First-principles data

r²SCAN run on Sb1 Te1 Th2 (Fm-3m) finished: calculated electronic band gap = 0.00 eV
r²SCAN run on La2FeWN5 (lanthanum iron tungsten nitride) (P4/mmm) finished: volume = 13.2 Å^3/atom
HSE run on Ca3 Mg1 O8 Si2 (P21/c) finished: volume = 11.8 Å^3/atom [measured: volume = 11.68 Å³/atom (diffraction)]
r²SCAN+rVV10 run on NaLuMgSe3 (sodium lutetium magnesium selenide) (R3m) finished: ΔEf = -1.75 eV/atom
r²SCAN run on Ba-In compound BaIn4 (I4/mmm) finished: mass density = 6.53 g/cm^3, energy relative to competing phases = -61 meV per atom, atomization energy per atom = 2.84 eV/atom, total density of states (TDOS) at EF = 0.19 per eV per atom
r²SCAN run on CsAu3P6 (P2/m) finished: incompressibility = 31 GPa
r²SCAN+rVV10 run on K2PdC2 (P-3m1) finished: incompressibility = 40 GPa
r²SCAN run on SiB3O6 (P-6) finished: mass density = 1.03 g/cm^3, energy relative to competing phases = 109 meV per atom, atomization energy per atom = 6.53 eV/atom
r²SCAN run on Hf-Zr-Ni compound HfZrNi (Pnma) finished: shear modulus μ = 34 GPa, elastic modulus = 95 GPa
r²SCAN run on Fe2O3 (iron oxide) (Cm) finished: calculated electronic band gap = 0.93 eV [measured: Fe2O3 (hematite (corundum type), R-3c): band gap = 2.0 eV (literature experiment)]
r²SCAN run on VW2CrB6 (vanadium tungsten chromium boride) (Amm2) finished: mass density = 10.04 g/cm^3, atomization energy per atom = 6.59 eV/atom, total density of states (TDOS) at EF = 0.37 per eV per atom
GGA-PBE run on Li3AgS2 (R-3c) finished: calculated minimum direct band gap = 3.07 eV
r²SCAN+rVV10 run on CoO2 (cobalt oxide) (I4/m) finished: mass density = 4.91 g/cm^3, energy relative to competing phases = 57 meV per atom, atomization energy per atom = 4.69 eV/atom
r²SCAN run on GdCo2Ni4Si4 (gadolinium cobalt nickel silicide) (C2/m) finished: magnetic moment = 0.00 μB/atom
r²SCAN+U run on Na3CuFe2O6 (P-3m1) (remark: the magnetic order is undecided) finished: magnetic moment = 0.00 μB/atom
r²SCAN+rVV10 run on ReCl5 (C2221) finished: calculated electronic band gap = 0.00 eV